{"formula": "Zn₄FeScO₇", "sg": "#160", "xc": "r²SCAN+U", "volume per atom [Å³/atom]": 11.6}
{"formula": "Li2FeSiO4", "sg": "Pnma", "experimental value": "Li2FeSiO4 (Pmn21): volume 10.44 Å³/atom (diffraction)", "xc": "r²SCAN+U", "volume per atom [Å³/atom]": 10.5}
{"formula": "Fe₉Co₃Ni₄", "sg": "#221", "xc": "r2SCAN", "volume per atom [Å³/atom]": 11.5}
{"formula": "Lu3TaO7", "sg": "Pnma", "xc": "r²SCANh", "volume per atom [Å³/atom]": 12.7}
{"formula": "molybdenum trifluoride", "sg": "#167", "experimental value": "volume 14.10 Å³/atom (diffraction)", "xc": "HSE06", "volume per atom [Å³/atom]": 15.7}
{"formula": "SrBC₂Br", "sg": "#4", "xc": "r2SCAN", "volume per atom [Å³/atom]": 16.7}
{"formula": "Lu₄Fe₃O₁₂", "sg": "#1", "xc": "r²SCAN+U", "volume per atom [Å³/atom]": 11.6}
{"formula": "Gd₂Rh₆B", "sg": "#225", "xc": "r2SCAN", "volume per atom [Å³/atom]": 15.3}
{"formula": "MgS₂O₆", "sg": "#148", "xc": "r2SCAN", "volume per atom [Å³/atom]": 13.1}
{"formula": "Ca₂AsI", "sg": "#166", "experimental value": "volume 31.10 Å³/atom (diffraction)", "xc": "HSEsol", "volume per atom [Å³/atom]": 30.1}
{"formula": "CoMnS₂", "sg": "#160", "xc": "r2SCAN", "volume per atom [Å³/atom]": 19.6}
{"formula": "Ta₃Mo₂Ru₃B₂", "sg": "#38", "xc": "r2SCAN", "volume per atom [Å³/atom]": 13.6}
{"formula": "sodium orthoantimonate", "sg": "#13", "experimental value": "volume 12.21 Å³/atom (diffraction)", "xc": "HSE06", "volume per atom [Å³/atom]": 12.2}
{"formula": "guyanaite (chromium oxyhydroxide)", "sg": "#31", "experimental value": "volume 7.82 Å³/atom (diffraction)", "xc": "PBE", "volume per atom [Å³/atom]": 7.9}
{"formula": "BaUO3Br", "sg": "I4mm", "xc": "r²SCAN+rVV10", "volume per atom [Å³/atom]": 21.2}
{"formula": "Cs₂NbVN₄", "sg": "#216", "xc": "PBE", "volume per atom [Å³/atom]": 20.3}